barium sodium oxide Ba₂NaO₃ (space group Immm) / MACE-MPA-0 (machine-learned potential) / average volume per atom 19.2 Å^3/atom
gallium carbide Ga₄C₃ (space group R-3m) / PET-OMat-S (machine-learned potential) / average volume per atom 12.7 Å^3/atom
Al2GaB2P5 (space group Cm), +3% uniaxial strain along [010] / HSE06 hybrid DFT / average volume per atom 16.9 Å^3/atom
MgTiGa2 (space group P4/mmm) / HSE03 / average volume per atom 16.3 Å^3/atom
HfS (hafnium monosulfide) (space group I4₁md), -3% biaxial strain in the (001) plane / MACE-MPA-0+D3(BJ) (machine-learned potential) / average volume per atom 16.3 Å^3/atom
NaLiPd3O4 (space group Imm2) / MACE-MPA-0 (machine-learned potential) / average volume per atom 12.2 Å^3/atom
Zr₃RhCu₂Al₃ intermetallic (space group P-62m) / DFT-LDA / average volume per atom 16.0 Å^3/atom
cesium lithium antimonide Cs₂LiSb (space group F-43m) / HSE06 hybrid DFT / average volume per atom 38.9 Å^3/atom
Pb2MgSnTe4 (space group R3m), -1% biaxial strain in the (11-20) plane / DFT (PBEsol) / average volume per atom 30.6 Å^3/atom
Ga₅PAs₄ (space group I-4m2) / GFN1-xTB (tight binding) / average volume per atom 23.7 Å^3/atom
zirconium arsenide Zr₂As (space group I4/mmm), at 4 GPa / DFT (PBEsol) / average volume per atom 18.6 Å^3/atom
CaPtZnAl₂ intermetallic (space group I4mm) / r2SCAN meta-GGA / average volume per atom 19.0 Å^3/atom
Sc₃Cd₃As₃SeS₂ (space group Cm) / mBEEF / average volume per atom 28.0 Å^3/atom
Mn₂B (dimanganese boride) (space group I4/mcm) / r2SCAN meta-GGA / average volume per atom 8.6 Å^3/atom; vs experimental value: volume 9.29 Å³/atom (diffraction)
HfCuNi₃Zn intermetallic (space group R3m) / HSE03+SOC / average volume per atom 12.9 Å^3/atom
magnesium cadmium oxide Mg₂CdO₃ (space group P-3m1) / DFT-LDA / average volume per atom 10.2 Å^3/atom
NiSn intermetallic (space group P6₃/mmc) / r2SCAN meta-GGA / average volume per atom 17.0 Å^3/atom; vs experimental value: volume 18.18 Å³/atom (diffraction)
KIF₂ (space group P6₃/mmc) / LDA+SOC / average volume per atom 23.4 Å^3/atom
Y₃Ga intermetallic (space group Pm-3m) / DFT (PBEsol) / average volume per atom 25.3 Å^3/atom
aluminum scandium oxide AlSc₃O₆ (space group R3) / r²SCAN+rVV10 / average volume per atom 10.7 Å^3/atom
Pt₂Sr₂Si₃Ge₃ (space group C2) / DFT (PBEsol) / average volume per atom 19.2 Å^3/atom
CSi3 (space group Fmm2) / r2SCAN meta-GGA / average volume per atom 15.4 Å^3/atom
BaHOI (space group P6₃mc) / optB88-vdW / average volume per atom 26.3 Å^3/atom
KRbAsOF5 (space group Imm2) / SevenNet-0+D3(BJ) (machine-learned potential) / average volume per atom 16.6 Å^3/atom
TaMoGa intermetallic (space group I4mm) / r2SCAN meta-GGA / average volume per atom 16.2 Å^3/atom
WMn₂Pt intermetallic (space group P4/mmm), -0.8% uniaxial strain along [110] / DFT-LDA / average volume per atom 12.6 Å^3/atom
1T-hafnium diselenide (space group P-3m1), -1.2% biaxial strain in the (0001) plane / r²SCAN+D3(BJ) / average volume per atom 24.7 Å^3/atom
InSe (indium monoselenide) (space group I4/mmm) / DFT (PBEsol) / average volume per atom 32.2 Å^3/atom
Mn₃Pb intermetallic (space group Fm-3m) / DFT (PBEsol) (remark: not the ground state) / average volume per atom 14.4 Å^3/atom
francium lutetium telluride FrLuTe₂ (space group P6₃/mmc) / DFT (PBEsol) / average volume per atom 37.3 Å^3/atom
scandium palladium phosphide ScPdP (space group F-43m) / r2SCAN meta-GGA / average volume per atom 17.7 Å^3/atom
Cs4TlI4Cl (space group I4), +1.6% uniaxial strain along [100] / HSE06 hybrid DFT / average volume per atom 54.9 Å^3/atom